Calculated properties

## MgGeAs₂ (space group I4̄2d, tetragonal), at 1 GPa
r2SCAN results
hole effective mass (harmonic mean over directions): 0.202 m_0

## Al₇PSb₆ (space group I4̄m2, tetragonal)
PET-OMat-S (machine-learned potential) results
cell volume per atom: 28.7 Å3/atom

## CdZn₂BiSb (space group P3̄m1, trigonal), -1.5% biaxial strain in the (0001) plane, other dimensions held
HSE06 results
average DOS within approximately ±0.2 eV of the Fermi level: 0.231 states/eV per atom

## YSn3 (space group Pm-3m), on the lattice of USn3
PBEsol results
⟨dNN⟩: 3.212 angstrom
Y-site bond length averaged over the 12 nearest neighbours: 3.212 angstrom

## Sc₂TaCo (space group Imm2, orthorhombic), -1% biaxial strain in the (010) plane
AM05 results
average DOS within approximately ±0.2 eV of the Fermi level: 0.935 states/eV per atom
⟨vF⟩: 2.484 10⁵ m/s

## Rb₂AuTlF₆ (space group Fm3̄m, cubic)
r2SCAN results
remark: doubtful
Au-site bond length averaged over the 6 nearest neighbours: 2.343 angstrom

## Al₅GaN₅As (space group P1, triclinic), +2.4% biaxial strain in the (001) plane
r²SCAN+D3(BJ)-ATM results
strain energy: 12.67 meV atom⁻¹
half-trace of the in-plane stress tensor (compression negative): 6.839 GPa

## Cs₃Rb₂CuSbP (space group R3m, rhombohedral)
HSE06 results
theoretical energy gap: 1.58 eV

## CsLiCdSe₂ (space group Cm, monoclinic)
r2SCAN results
hole effective mass (harmonic mean over directions): 0.995 m_0
ΔE relative to the I4̄m2 configuration: 20.30 meV atom⁻¹

## YOBr (space group P4/nmm)
r2SCAN results
theoretical energy gap: 5.07 eV

## Fe₃Co₂Ni (space group C2/m, monoclinic), at 9 GPa
r²SCAN-L results
magnetic moment: 1.86 μB per atom

## Ti₆O (space group P3̄1m, trigonal)
r2SCAN results
lattice parameter a: 5.102 angstrom
lattice parameter c: 4.728 angstrom
ρ: 4.723 g/cc
⟨dNN⟩: 2.088 angstrom
experiment: a = 5.13, c = 4.74 Å (diffraction)

## Pb₄SnS₄Te (space group I4mm, tetragonal), +1% uniaxial strain along [100]
MS0 results
theoretical lowest direct bandgap: 0.723 eV

## CdTiTeO₆ (space group P3̄1c, trigonal)
SevenNet-l3i5 (machine-learned potential) results
B0: 103 GPa

## GaAl₄SbAs₄ (space group Imm2, orthorhombic)
PET-OMAD-S (machine-learned potential) results
remark: without LO-TO splitting
highest Γ-point phonon frequency: 356 cm^-1

## CoPtFe6 (space group P-6m2)
rev-vdW-DF2 results
remark: not the ground state
average DOS within approximately ±0.2 eV of the Fermi level: 1.205 states/eV per atom
electron spin polarization in an energy window around EF: -72.08 %
highest spin moment of any atom: 2.647 μ_B

## Mg₃La₃NiPd₂ (space group P6̄2m, hexagonal), -1% biaxial strain in the (10-10) plane
PBEsol results
average DOS within approximately ±0.2 eV of the Fermi level: 0.739 states/eV per atom
strain energy: 1.183 meV atom⁻¹
half-trace of the in-plane stress tensor (compression negative): -0.861 GPa

## LaTaN2O (space group Fmmm), started as Fmmm
HSEsol results
strong-absorption onset (α = 10 μm⁻¹): 2.190 eV
reflectance R at λ = 589 nm: 29.59 %
refractive index at 589 nm: 3.326
k at 589 nm: 0.425
refractive index at 193 nm: 2.053
k at 193 nm: 1.373

## Y₃CuO (space group P4/mbm, tetragonal)
HSE06 results
theoretical energy gap: 0.00 eV

## TbTlS₂ (space group R3̄m, rhombohedral)
PBEsol results
lattice parameter a: 3.970 angstrom
lattice parameter c: 22.07 angstrom
ρ: 7.068 g/cc
⟨dNN⟩: 2.841 angstrom
experiment: a = 4.07, c = 22.37 Å (alpha-NaFeO2 type)

## Ti₅Mo₄Fe (space group P4/mmm, tetragonal)
r2SCAN results
lattice parameter a: 3.090 angstrom
lattice parameter c: 15.90 angstrom
ρ: 7.430 g/cc
⟨dNN⟩: 2.686 angstrom

## TaAs₂ (space group C2/m, monoclinic), -2% biaxial strain in the (001) plane
PET-OMat-S+D3(BJ) (machine-learned potential) results
cell volume per atom: 17.2 Å3/atom

## Zr₃Ga₄ (space group Immm, orthorhombic)
r2SCAN results
cell volume per atom: 18.7 Å3/atom

## Cs₄IrS₄ (space group C2/m, monoclinic), +3% uniaxial strain along [100]
HSE06 results
remark: not the ground state
longest Cs–neighbour distance in the first coordination sphere: 4.108 angstrom
mean transverse strain ε_trans: -1.398 %

## TiRuP₂O₈ (space group Amm2, orthorhombic)
PBEsol+DMFT results
max. long-lived d moment (PM state): 0.243 μ_B
maximum short-time (τ = 0) d-shell moment: 1.678 μ_B
quasiparticle mass renormalisation: 1.172

## PuAl3 (space group Pm-3m), +1.5% biaxial strain in the (001) plane
r2SCAN results
cell volume per atom: 19.5 Å3/atom

## Pd₂Au₃AgIn₃ (space group P6̄2m, hexagonal), at 5 GPa
LDA results
average DOS within approximately ±0.2 eV of the Fermi level: 0.329 states/eV per atom

## V₂N (space group I4₁/amd, tetragonal)
MACE-MPA-0 (machine-learned potential) results
lowest optical phonon frequency at Γ (imaginary shown as negative): 95.73 cm^-1

## RhMn₃Ag₂ (space group Pm, monoclinic)
PET-OMat-S (machine-learned potential) results
remark: doubtful
B0: 93 GPa

## Ti8AgAuGa6 (space group I4/mmm)
r2SCAN results
cell volume per atom: 15.7 Å3/atom

## SrTaSbO₆ (space group P312, trigonal)
PBEsol results
ΔEf: -2.51 eV per atom

## GaInPAs (space group Pmm2, orthorhombic), at 0.5 GPa
PET-OMat-S (machine-learned potential) results
cell volume per atom: 24.9 Å3/atom